## FeCo4Pt (P6/mmm, no. 191), (10-10) facet, 3.5 Å thin film
DFT-r2SCAN results
E_vac − E_F: 4.15 eV

## Hf3Co2Zn3 (P-62m), (10-10) surface, 11.6 Å film
DFT-PBEsol results
density of electronic states g(E) within roughly 0.2 eV on either side of the Fermi level: 0.744 states/eV per atom

## HCrO2 (Cc, no. 9), neutral V_O (site 1 of 2), simulation box of 32 atoms
DFT-PBEsol results
remark: doubtful: it relaxed to a cell whose proportions differ from the given one's by over 8%
total spin moment per cell: 0.000 μ_B
maximum site-projected spin moment: 2.392 μ_B

## LaPd4Sn6 (I-42m, no. 121)
MACE-MPA-0 (machine-learned potential) results
elastic tensor component C44: 16.82 GPa
VRH Poisson's ratio: 0.381
longitudinal sound speed in the polycrystalline material: 3.418 km s⁻¹
polycrystalline shear wave velocity: 1.501 km s⁻¹
elastic-constant Debye temperature T_D: 176.3 K

## MgCu2GeTe4 (I-42m, no. 121), Pd_Cu, 1 in every 8 substituted
DFT-HSE06 results
calculated maximum gap around the Fermi energy: 0.555 eV
calculated energy gap between occupied and unoccupied states: 0.000 eV

## Cd3HgO4 (Pmn21, no. 31), (110) facet, 9.6 Å thin film
DFT (LDA) results
CBM depth below vacuum: 5.79 eV

## In5NP4 (I-4, no. 82), neutral In_P, 30-atom host supercell, chemical potentials taken from the elemental phases
DFT-r2SCAN results
defect formation enthalpy ΔH_f: 2.75 eV

## Gd3CuO6 (P-1), (110) surface, 5.9 Å film
HISS results
net magnetization: 2.10 μ_B/atom

## FeNiSb6 (C2/m, no. 12), neutral V_Sb (site 4 of 4), 32-atom host supercell, chemical potentials taken from the elemental phases
DFT-PBEsol results
defect formation enthalpy ΔH_f: 2.91 eV

## SnZrS3 (Pnma), (010) surface, 3.7 Å film
DFT (LDA) results
remark: doubtful: it includes the strain energy of another functional's geometry
surface formation energy: 0.51 J/m2

## Ba2Sr3Pd (Immm, no. 71), (100) facet, 8.8 Å thin film
DFT-r2SCAN results
surface formation energy: 0.46 J/m2

## Ba2O (P4/nmm, no. 129), (100) facet, 5.1 Å thin film
r2SCAN+SOC results
E_vac − E_F: 2.13 eV

## HfNbCr4 (F-43m, no. 216), vanadium on the chromium site, 1 in every 16 substituted
DFT-r2SCAN results
unit cell dimension a: 6.996 Å
average distance from the dopant site to its 6 nearest neighbors: 2.497 Å
relative variation of the volume per atom: 0.592 %

## Mg2VO4 (Fd-3m, no. 227), Ti_V, 1 in every 4 substituted
DFT-PBEsol results
energy of substitution: -2.56 eV

## BaMgS2 (Pmmn, no. 59), (010) facet, 12.5 Å thin film
HISS results
calculated bandgap: 3.38 eV

## TlSO2F (P21/m, no. 11)
EV93 results
electron effective mass m*: 1.69 mₑ

## Ni3In (Pm-3m), Sb substituting for In, 1 in 8
optB86b-vdW results
density of electronic states g(E) within roughly 0.4 eV on either side of the Fermi level: 1.103 states/eV per atom
total spin moment per cell: 4.23 μ_B
maximum site-projected spin moment: 0.202 μ_B

## magnesium silicide (P-62m, no. 189)
DFT-HSE06 results
calculated bandgap: 0.00 eV
measured: Mg2Si (anti-fluorite, Fm-3m): band gap = 0.78 eV

## Mn2IrCo2PtAl2 (P-4m2, no. 115), Fe_Co (site 1 of 2), 1 in every 8 substituted
DFT-r2SCAN results
density of electronic states g(E) within roughly 0.4 eV on either side of the Fermi level: 0.403 states/eV per atom
DOS spin polarization near E_F: 25.04 %
total spin moment per cell: 39.44 μ_B
maximum site-projected spin moment: 3.526 μ_B

## yttrium indium oxide (P63cm, no. 185), Pb_Y (site 2 of 2), 1 in every 6 substituted
DFT-PBEsol results
total spin moment per cell: 0.938 μ_B
maximum site-projected spin moment: 0.225 μ_B

## MgV2O4 (I41/amd, no. 141), Cr_V, 1 in every 8 substituted
DFT-r2SCAN results
unit cell dimension a: 5.896 Å
c: 8.492 Å
average distance from the dopant site to its 6 nearest neighbors: 1.999 Å

## Ga6Al2N5As3 (P1, no. 1), neutral Ga_Al (next to 4 N), simulation box of 32 atoms
DFT (LDA) results
density of electronic states g(E) within roughly 0.4 eV on either side of the Fermi level: 0.061 states/eV per atom

## CrPO5 (Cc), neutral P vacancy, 28-atom cell
PBEsol+U results
total spin moment per cell: 0.999 μ_B
maximum site-projected spin moment: 0.320 μ_B

## Hf2TaZr3GaBi2 (Amm2, no. 38)
AM05 results
ΔH_f: -0.36 eV/atom

## Mn2Cr6Co (Immm, no. 71)
DFT-r2SCAN results
remark: doubtful
ΔH_f: 0.26 eV/atom

## GaAl3As4 (P3m1, no. 156), neutral V_As (site 4 of 8), simulation box of 64 atoms
r2SCAN+D3(BJ)-ATM results
maximum site-projected spin moment: 0.093 μ_B

## Ba2SrZn (P4/mmm, no. 123), neutral Sr_Ba, 32-atom host supercell, chemical potentials taken from the elemental phases
DFT (LDA) results
remark: doubtful: it includes the strain energy of another functional's geometry
defect formation enthalpy ΔH_f: 0.03 eV

## Au2In (I4/mcm), (101) surface, 13.6 Å film
DFT-r2SCAN results
average distance from each atom to its closest neighbor: 2.793 Å
slab thickness d between the centres of the outermost atoms: 11.93 Å
shortest interatomic distance: 2.757 Å

## VCo3Ga2 (P4/mmm, no. 123), (101) facet, 10.4 Å thin film
DFT-HSE06 results
E_vac − E_F: 3.92 eV

## Sb2SeTe2 (P-1, no. 2)
r2SCAN+D3(BJ) results
mean atomic volume: 30.9 Å3/atom
measured: Sb2SeTe2 (R-3m): volume = 30.32 Å³/atom (302 K, diffraction)

## zirconium diboride (P-3m1, no. 164), Sc_Zr, 1 in every 18 substituted
PET-MAD-S 1.6 (machine-learned potential) results
energy of substitution: 0.31 eV

## In7GaSe5S3 (P3m1, no. 156), Al_In (site 1 of 7), doped with 14.3% aluminum
r2SCAN+D3(BJ) results
unit cell dimension a: 3.882 Å
c: 33.17 Å
average distance from the dopant site to its 4 nearest neighbors: 2.469 Å
relative variation of the volume per atom: -2.569 %